Simulation summary

formula  symmetry  system  theory  calculated band gap E$_g$ [eV]  observed
CsPb$_2$Cl$_5$  #71  (100) facet, 10.8 Å thick film  HSE06 hybrid DFT  4.22  bulk CsPb2Cl5 (I4/mcm): optical gap = 4.46 eV (powder, diffuse reflectance onset)